- Cs2CeCl6 (cesium hexachlorocerate(IV)) [Fm-3m, no. 225], (111) face, d_slab = 6.1 Å: r²SCAN surface energy γ 0.1 J/m2
- La$_{5}$Ag$_{2}$Sn [I4/mcm], neutral La vacancy (14-fold site), 32-atom cell, from the pure elements: mBEEF (remark: doubtful: it includes the strain energy of another functional's geometry) defect formation energy 1.3 eV
- Mg$_{2}$ZnS$_{2}$Se [Cmc2$_{1}$]: PBEsol computed minimum direct band gap 2.634 eV
- Cu$_{2}$GeS$_{3}$ (copper germanium sulphide) [Fdd2]: HSE06 computed minimum direct band gap 1.124 eV [measured: Cu2GeS3 (Cc): band gap 1.65 eV (powder, 295 K, quantum-efficiency edge)]
- Pb8Sn2Se6TeS3 [Pm]: HSE06 (remark: doubtful: it includes the strain energy of another functional's geometry) mixing enthalpy with respect to R3m Pb$_{4}$SnSe$_{3}$Te$_{2}$ and R3m Pb$_{4}$SnSe$_{3}$S$_{2}$ 8.755 meV per atom
- TaVN(11-20) slab [P3m1], 6.0 Å film: optPBE-vdW (remark: doubtful: it includes the strain energy of another functional's geometry) surface energy γ 2.9 J/m2
- K5AuI4 [I4/mmm], (001) surface, 17.3 Å film: HSE06 E$_{vac}$ − E$_{CBM}$ 2.0 eV
- V$_{2}$Mn$_{3}$Ru$_{3}$ [R3m]: PBEsol mean density of states in a window of roughly ±0.4 eV centred on E$_{F}$ 0.870 states/eV per atom, spin polarization ratio near the Fermi energy 52.75 %, highest spin magnetic moment among all atomic sites 2.987 μB
- InAl5As5Sb [Cm]: r²SCAN unit-cell parameter a 15.31 Å, cell parameter along the b axis 4.114 Å, unit cell dimension c 9.821 Å
- CaSiN2 [Pna21], Ge substituting for N (site 2 of 2), 1 in 16: r²SCAN total magnetic moment per cell 1 μB, highest spin magnetic moment among all atomic sites 0.259 μB
- rock-salt stannous selenide, Nb incorporated on the Sn sublattice, 12.5% Nb: LDA (remark: doubtful: the moment doesn't fit the electron count, so bands are partly filled on this k-mesh) total magnetic moment per cell 2.641 μB, highest spin magnetic moment among all atomic sites 2.011 μB
- InGaF$_{6}$ [R-3], Si incorporated on the In sublattice, 1 in 4: GAM (remark: doubtful) total magnetic moment per cell 0.407 μB, highest spin magnetic moment among all atomic sites 0.047 μB